Calculated properties

Measurements on AlSb (F-43m) find a band gap of 1.62 eV (zincblende). When zinc-blende AlSb is calculated with rSCAN, the computed band-gap energy is 1.48 eV. We ran HSE06 on ordered SnS$_{0.5}$Se$_{1.5}$ in P3m1, No. 156 (at 1.5 GPa) and found that its computed band-gap energy is 1.01 eV. When ordered Sr$_{0.5}$Ca$_{0.5}$O in P$\bar{6}$m2, No. 187 is calculated with PBEsol, the computed band-gap energy is 3.04 eV. In experiments on Al1.5Ga0.5O3 (alloy, R-3c), the band gap is 7.88 eV (film, XPS energy-loss onset). We ran HSE06@PBE on ordered Al$_{1.5}$Ga$_{0.5}$O$_{3}$ in R3, No. 146 and found that its computed band-gap energy is 6.31 eV. When Cd5S4Se in Cm is calculated with HSE06@PBE, the computed band-gap energy is 1.74 eV. When PtSn (B8_1, P63/mmc) is measured, the band gap is 0 eV (a metal, no gap). We ran LDA on PtSn in Pm-3m and found that its computed band-gap energy is 0.00 eV. Experimentally, unstrained LaAlO3 (perovskite, R-3c) has a band gap of 5.6 eV. When LaAlO$_{3}$ in Imma, No. 74 (-2% biaxial strain in the (001) plane) is calculated with PBE+D3, the computed band-gap energy is 3.67 eV. Experimentally, NaCl (Fm-3m) has a band gap of 8.97 eV. When rock-salt NaCl in Fm-3m is calculated with PBEsol, the computed band-gap energy is 4.99 eV. When VTaMoC$_{3}$ in P3m1, No. 156 is calculated with PBE, the computed band-gap energy is 0.00 eV. We ran HSE06@PBE on InB$_{2}$N$_{3}$ in Amm2, No. 38 and found that its computed band-gap energy is 1.47 eV. When GaBNAs in P-6m2 (on the lattice of AlBNAs) is calculated with vdW-DF-cx, the computed band-gap energy is 0.75 eV. When In6Ga2Te7S in Amm2 (+1% uniaxial strain along [100]) is calculated with PBE, the computed band-gap energy is 0.00 eV. When Mg$_{2}$ZnO$_{3}$ in P$\bar{6}$m2, No. 187 is calculated with optB86b-vdW+U, the computed band-gap energy is 2.40 eV. We ran r²SCAN on ScLuAl$_{2}$O$_{6}$ in I$\bar{4}$2m, No. 121 and found that its computed band-gap energy is 3.50 eV. When ordered CdCl$_{1.5}$Br$_{0.5}$ in P$\bar{6}$m2, No. 187 is calculated with HSE06+D4, the computed band-gap energy is 2.40 eV. As measured, Ga1.5Al0.5O3 (alloy, monoclinic beta, C2/m) has a band gap of 5.15 eV (film, XPS energy loss onset). When ordered Ga$_{1.5}$Al$_{0.5}$O$_{3}$ in Cm, No. 8 (at 12 GPa) is calculated with GW (G0W0@PBE), the computed band-gap energy is 5.36 eV.